InGaZnO4 (IGZO) (R3m, rhombohedral), mercury atom occupying an indium lattice site (Hg_In), 1 in 4 / r²SCAN / calculated widest gap near the Fermi level: 1.142 eV / calculated gap between filled and empty levels: 0.000 eV [measured: undoped InGaZnO4 (R-3m): band gap 3.27 eV (powder, optical gap)]